Calculated properties

| Crystal | Symmetry | System | Method | Remark | Calculated smallest direct gap [eV] | measured |
|---|---|---|---|---|---|---|
| LaAgSeTe | R3m | at 1 GPa | HSE06@PBE | doubtful: the cells may differ in a second way, such as a distortion that only some of them made, so their differences needn't come from the stated change | 1.852 | - |
| CdZn5S3Se3 | P3m1 | - | GGA-PBE | - | 1.131 | - |
| ZrSnS4 | P3m1 | [1-100]–[0001] shear strain: +1.5% | HSE06@PBE | - | 2.504 | - |
| PbHfSi2O8 | Imm2 | - | HSE06@PBE | - | 3.177 | - |
| AlB5N6 | R3 | at 6 GPa | PW91 | - | 5.650 | - |
| hafnium zirconate (HfZrO4) | P21/c | - | HSE06@PBE | - | 5.706 | - |
| Pb2SnHf3O9 | P-3m1 | - | HSEsol | - | 3.118 | - |
| InAl2PAs2 | Imm2 | +1.2% biaxial strain parallel to (010) | GLLB-SC | - | 2.269 | - |
| Ba2Hf2O5S | I4/mmm | - | HSE06@PBE | - | 3.457 | - |
| InAlO3 | R32 | +1.6% biaxial strain in the (11-20) plane | GGA-PBE | - | 2.709 | - |
| Ga2AlSb3 | I-4m2 | - | HSE06@PBE | - | 1.025 | - |
| In3Al5N8 | P3m1 | under uniaxial strain of +4.5% in the [0001] direction, other dimensions fixed | GGA-PBEsol | - | 0.152 | - |
| GaS | - | sheet | GGA-PBEsol | - | 2.742 | - |
| W4SSe7 | P3m1 | - | r2SCAN+rVV10 | - | 1.119 | - |
| In2Ga5AlP8 | P3m1 | under uniaxial strain of +3% in the [1-100] direction, other dimensions fixed | GGA-PBEsol | - | 0.440 | - |
| h-boron nitride | - | - | GW (G0W0@PBE) | - | 4.937 | BN (hexagonal (layered), P63/mmc): smallest direct gap 6.42 eV (film, 300 K, photocurrent excitation spectroscopy) |
| RbKCl2 | P4/mmm | +1% axial strain in the [100] direction | r²SCAN | - | 5.596 | - |
| MgO | Pm-3n | - | HSE06@PBE | - | 4.499 | MgO (Fm-3m): band gap 7.8 eV |
| B6Sb | R-3m | - | GGA-PBEsol | - | 2.325 | - |
| BST 50/50 (BaSrTi2O6) | Imm2 | - | HSE | - | 3.587 | BaSrTi2O6 (alloy, Pm-3m): smallest direct gap 3.96 eV (film, optical transmittance) |
| cadmium(II) sulfide (CdS) | P63mc | - | HSE06@PBE | - | 1.918 | CdS (sphalerite, F-43m): band gap 2.42 eV (298 K) |
| AlBN2 | Aem2 | - | PBE0@PBE | - | 5.254 | - |
| Ge3SSeTe | P3m1 | - | HSE | - | 0.650 | - |
| magnesium chromite (MgCr2O4) | I41/amd | +2% biaxial strain parallel to (001) | r²SCAN | - | 2.416 | MgCr2O4 (Fd-3m): optical gap 1.95 eV (nanostructure, diffuse reflectance) |